Calculated properties

When orthorhombic CaMgO10Ti4 (space group Amm2, orthorhombic) (under uniaxial strain of +0.5% in the [001] direction) is calculated with DD-r2SCANH, the computed band gap E_g is 6.12 eV. We ran r²SCAN on monoclinic Cd3MgS2SeTe (space group Pm, monoclinic) and found that its m_e* is 0.16 m₀. We ran MACE-MPA-0 (machine-learned potential) on orthorhombic Cu7Pt3 (space group Amm2, orthorhombic) and found that its G_VRH is 56.09 GPa, its VRH Young's modulus is 150.9 GPa, its Poisson's ratio (Voigt–Reuss–Hill average) is 0.345, its longitudinal wave speed c_L in a polycrystal is 4.268 km/s, its transverse wave speed c_T in a polycrystalline solid is 2.077 km/s and its θ_D from the mean sound velocity is 294.3 K. When tetragonal Pb2SSe (space group P4/mmm, tetragonal) (strained +1.5% in shear between [001] and [110]) is calculated with PET-OMAD-S (machine-learned potential), the ΔE vs. the undeformed cell is 0.216 meV/atom and the stress in shear is 0.170 GPa. When Si5C2Sn3 (space group Cm) is calculated with r²SCAN, the shortest center-to-vertex distance in the Si coordination polyhedron is 1.810 Å and the maximum first-shell bond length around silicon is 2.744 Å. When L12 LaPd3 (space group Pm-3m, cubic) is calculated with GGA-PBEsol, the crystal density is 10.64 g/cc, the mean nearest-neighbor separation is 2.935 Å, the a-axis length is 4.151 Å and the ⟨d_NN⟩ (La site, 12-fold coordination) is 2.935 Å. In the lab, LaPd3 (Pm-3m) shows a = 4.226 Å (295 K). We ran PBEsol+SOC on orthorhombic NbNiPt (space group Pma2, orthorhombic) and found that its average DOS within approximately ±0.4 eV of the Fermi level is 1.243 states/eV per atom, its largest local spin magnetic moment μ_spin is 0.142 Bohr magnetons and its maximum magnitude of the site-projected orbital moment is 0.007 Bohr magnetons. When CsLuCl2Br2 (space group R3m) (at 0.5 GPa) is calculated with r²SCAN (remark: doubtful), the m_e* is 1.72 m₀.